First-principles data

At the PBE level, Ta2NbAsO10 in #6 shows a lattice parameter a of 3.931 Å, a b of 3.801 Å, a c-axis lattice parameter of 12.78 Å, a density of 5.997 g/cm3, a mean NN distance of 1.851 Å and a conventional unit cell angle β of 90.09 °.

According to PBE, Ta3W4Ag in #6 has a lattice parameter a of 2.761 Å, a b of 4.655 Å, a c-axis lattice parameter of 10.63 Å, a density of 16.92 g/cm3, a mean NN distance of 2.746 Å and a conventional unit cell angle β of 94.97 °.

According to PBE, V2H in C2/m has a lattice parameter a of 4.443 Å, a b of 2.956 Å, a c-axis lattice parameter of 4.464 Å, a density of 5.875 g/cm3, a mean NN distance of 1.799 Å and a conventional unit cell angle β of 97.23 °. Experiment gives it a = 4.457, b = 3.002, c = 4.476 Å (powder, 300 K, on the paper's own axes).

According to LDA, HfTiO4 in #119 has a lattice parameter a of 3.850 Å, a c-axis lattice parameter of 9.954 Å, a density of 6.535 g/cm3, a mean NN distance of 1.963 Å, a d_min(O–first shell) of 1.953 Å and a largest O–ligand distance in the first coordination shell of 2.122 Å. Experimentally, HfTiO4 (Pbcn) has a density of 7.21 g/cm³.

At the PBEsol level, Cd5S3Se2 in #160 (ε_[0001] = +0.75%, uniaxial) shows a lattice parameter a of 4.186 Å, a c-axis lattice parameter of 51.82 Å, a density of 5.172 g/cm3, a mean NN distance of 2.558 Å, a d_min(S–first shell) of 2.528 Å and a largest S–ligand distance in the first coordination shell of 2.548 Å.

At the PBEsol level, Be3ZnO4 in I-42m (+0.5% biaxial strain in the (001) plane) shows a lattice parameter a of 4.046 Å, a c-axis lattice parameter of 7.808 Å, a density of 4.064 g/cm3, a mean NN distance of 1.697 Å, a d_min(O–first shell) of 1.655 Å and a largest O–ligand distance in the first coordination shell of 1.688 Å.

According to PBEsol, Si3C2Ge in Imm2 (+1.6% uniaxial strain along [100]) has a lattice parameter a of 3.256 Å, a b of 10.11 Å, a c-axis lattice parameter of 4.799 Å, a density of 3.805 g/cm3, a mean NN distance of 1.985 Å and a d_min(C–first shell) of 1.914 Å.

According to PBE+D3(BJ), ZnSiN2 in #187 has a lattice parameter a of 3.141 Å, a c-axis lattice parameter of 5.389 Å, a density of 4.381 g/cm3 and a mean NN distance of 1.814 Å.

At the PBEsol level, Fe2CoNi2 in #107 (ε_[001] = -3.6%, uniaxial) shows a lattice parameter a of 2.462 Å, a c-axis lattice parameter of 17.44 Å, a density of 9.050 g/cm3, a mean NN distance of 2.434 Å, a d_min(Co–first shell) of 2.407 Å and a largest Co–ligand distance in the first coordination shell of 2.485 Å.

According to PBE, LaBiRu2O6 in R3 has a lattice parameter a of 5.766 Å, a c-axis lattice parameter of 13.13 Å, a density of 8.511 g/cm3 and a mean NN distance of 2.122 Å.

According to PBE, Sr2RuNbO6 in I4/m (-1% biaxial strain in the (001) plane) has a lattice parameter a of 5.590 Å, a c-axis lattice parameter of 8.102 Å, a density of 6.104 g/cm3, a mean NN distance of 2.121 Å, a d_min(Ru–first shell) of 2.012 Å and a largest Ru–ligand distance in the first coordination shell of 2.044 Å.

According to r2SCAN, Hf3Si3N8 in #5 (P = 5 GPa) has a lattice parameter a of 9.176 Å, a b of 7.294 Å, a c-axis lattice parameter of 6.548 Å, a density of 7.678 g/cm3, a mean NN distance of 1.785 Å and a d_min(N–first shell) of 1.688 Å.

According to PBE, AlBN2 in P3m1 (-4.5% biaxial strain in the (0001) plane) has a lattice parameter a of 2.731 Å, a c-axis lattice parameter of 9.510 Å, a density of 3.557 g/cm3, a mean NN distance of 1.642 Å, a d_min(N–first shell) of 1.523 Å and a largest N–ligand distance in the first coordination shell of 1.899 Å.

According to PBE, In2AlP3 in #156 has a lattice parameter a of 4.103 Å, a c-axis lattice parameter of 10.07 Å, a density of 3.954 g/cm3, a mean NN distance of 2.474 Å, a d_min(In–first shell) of 2.542 Å and a largest In–ligand distance in the first coordination shell of 2.587 Å.

According to PBE, BaZnSe2 in P3m1 (at 1 GPa) has a lattice parameter a of 4.413 Å, a c-axis lattice parameter of 7.925 Å, a density of 4.481 g/cm3, a mean NN distance of 2.632 Å, a d_min(Ba–first shell) of 3.002 Å and a largest Ba–ligand distance in the first coordination shell of 3.201 Å.

According to PBEsol, Co3SeSn2S in #160 has a lattice parameter a of 5.320 Å, a c-axis lattice parameter of 13.26 Å, a density of 8.047 g/cm3 and a mean NN distance of 2.300 Å.

At the r2SCAN level, FeSi-type RuGe shows a lattice parameter a of 4.857 Å, a density of 10.07 g/cm3, a mean NN distance of 2.451 Å, a d_min(Ge–first shell) of 2.451 Å and a largest Ge–ligand distance in the first coordination shell of 2.475 Å. Experimentally, RuGe (P213) has a = 4.846 Å (FeSi type, x-ray diffraction).

According to PBEsol, LaCeO3 in #156 (biaxially strained by +1.6% in the (0001) plane) has a lattice parameter a of 3.913 Å, a c-axis lattice parameter of 5.882 Å, a density of 6.962 g/cm3, a mean NN distance of 2.385 Å, a d_min(La–first shell) of 2.365 Å and a largest La–ligand distance in the first coordination shell of 2.671 Å.

According to r2SCAN, In3GaAsSb3 in Pmm2 has a lattice parameter a of 4.480 Å, a b of 4.503 Å, a c-axis lattice parameter of 12.67 Å, a density of 5.550 g/cm3, a mean NN distance of 2.721 Å and a d_min(Sb–first shell) of 2.683 Å.

At the PBEsol level, CaSrNF in #160 (biaxially strained by +1% in the (0001) plane) shows a lattice parameter a of 3.655 Å, a c-axis lattice parameter of 17.66 Å, a density of 3.918 g/cm3, a mean NN distance of 2.510 Å, a d_min(F–first shell) of 2.653 Å and a largest F–ligand distance in the first coordination shell of 2.697 Å.

According to r2SCAN, Pb3TiZr2O9 in Cmmm (at 12 GPa) has a lattice parameter a of 5.678 Å, a b of 17.12 Å, a c-axis lattice parameter of 3.990 Å, a density of 8.531 g/cm3, a mean NN distance of 2.088 Å and a d_min(O–first shell) of 1.913 Å.

According to PBE, Mg2FeIr5B2 in #127 has a lattice parameter a of 9.418 Å and a c-axis lattice parameter of 2.943 Å.

According to PBEsol, Gd2SeP in #166 (biaxially strained by +1.5% in the (0001) plane) has a lattice parameter a of 4.079 Å, a c-axis lattice parameter of 19.70 Å, a density of 7.450 g/cm3, a mean NN distance of 2.841 Å, a d_min(Se–first shell) of 2.933 Å and a largest Se–ligand distance in the first coordination shell of 2.933 Å.

According to PBE, Sc5In2N7 in #166 has a lattice parameter a of 3.238 Å, a c-axis lattice parameter of 55.30 Å, a density of 5.481 g/cm3 and a mean NN distance of 2.279 Å.

At the r2SCAN+D3(BJ) level, 1T-TiTe2 in #164 (biaxially strained by -2.4% in the (0001) plane) shows a lattice parameter a of 3.688 Å, a c-axis lattice parameter of 6.694 Å, a density of 6.382 g/cm3, a mean NN distance of 2.747 Å, a d_min(Ti–first shell) of 2.747 Å and a largest Ti–ligand distance in the first coordination shell of 2.747 Å. Experimentally, unstrained TiTe2 (CdI2 type, P-3m1) has a = 3.76, c = 6.52 Å and a density of 6.26 g/cm³ (X-ray diffraction).

At the PBEsol level, PbSi11 in P3m1 shows a lattice parameter a of 3.902 Å, a c-axis lattice parameter of 19.36 Å, a density of 3.357 g/cm3 and a mean NN distance of 2.369 Å.

At the PBE+D3(BJ) level, WMo3S3Se5 in #156 (biaxially strained by -1.2% in the (0001) plane) shows a lattice parameter a of 3.188 Å, a c-axis lattice parameter of 25.09 Å, a density of 7.238 g/cm3, a mean NN distance of 2.459 Å, a d_min(S–first shell) of 2.399 Å and a largest S–ligand distance in the first coordination shell of 2.408 Å.

At the PBEsol level, cubic double perovskite Ba2CaOsO6 (biaxially strained by -0.5% in the (111) plane) (remark: not the ground state) shows a lattice parameter a of 8.308 Å, a density of 6.962 g/cm3, a mean NN distance of 2.154 Å, a d_min(Ba–first shell) of 2.931 Å, a largest Ba–ligand distance in the first coordination shell of 2.964 Å and a strain along the (111) plane normal of 0.484 %. Measurements on unstrained Ba2CaOsO6 (B-site ordered cubic double perovskite, Fm-3m) find a = 8.346 Å (powder, 3.5 K, Rietveld refinement).

At the r2SCAN level, In2TeS in Fmmm (-1% biaxial strain in the (100) plane) shows a lattice parameter a of 7.014 Å, a b of 11.63 Å, a c-axis lattice parameter of 11.65 Å, a density of 5.439 g/cm3, a mean NN distance of 2.830 Å and a d_min(S–first shell) of 2.505 Å.

According to PBEsol, Co2CuSn in F-43m (at 1.5 GPa) has a lattice parameter a of 5.898 Å, a density of 9.716 g/cm3, a mean NN distance of 2.554 Å and a mean distance between the cobalt site and the 8 closest atoms of 2.554 Å.

According to PBE, In2AlGaP3As in #25 (P = 3 GPa) has a lattice parameter a of 4.032 Å, a b of 8.042 Å, a c-axis lattice parameter of 5.721 Å, a density of 4.423 g/cm3, a mean NN distance of 2.425 Å and a d_min(In–first shell) of 2.521 Å.

At the r2SCAN level, HfMoO5 in #107 shows a lattice parameter a of 5.265 Å, a c-axis lattice parameter of 9.592 Å, a density of 4.426 g/cm3 and a mean NN distance of 1.856 Å.